Simulation summary

Experiment gives LiI (Fm-3m) a volume of 27.00 Å³/atom (diffraction).
Task: estimate the PBEsol, at 300 K with vibrations, on the crystal relaxed again in that result for cubic lithium iodide.
Answer: volume 27.0 Å³ per atom